Calculated properties

Task: estimate the HSE06 result for monoclinic Ba2La2O2Se3 [No. 12].
Answer: theoretical E_g 2.7 eV

Q: What does r2SCAN+SOC give for monoclinic MgYTeSe [No. 8]?
A: The theoretical E_g is 0.0 eV.

When SiP (Cmc21) is measured, the band gap is 1.71 eV.
Task: estimate the RS-DDH result for monoclinic SiP [No. 12].
Answer: theoretical E_g 1.6 eV

Q: What does HISS give for monoclinic AuAlSSe [No. 6] (at the lattice parameters of InAlSSe) (remark: doubtful: a control may not isolate what it is meant to, or may not be quite as described)?
A: The theoretical E_g is 0.0 eV.

Task: estimate the GFN1-xTB (tight binding) result for B4P3Sb [P3m1] (+1% uniaxial strain along [1-100], other dimensions held).
Answer: theoretical E_g 1.2 eV

Task: estimate the HSE06 result for rhombohedral LiAlPb2O6 [No. 146].
Answer: theoretical E_g 2.1 eV

Q: What does r2SCAN give for In3Ga3SSe5 [Cm] (+1% biaxial strain in the (001) plane)?
A: The theoretical E_g is 1.1 eV.

Q: What does HSE06 give for tetragonal Fr5CuO2Te [No. 123]?
A: The theoretical E_g is 1.5 eV.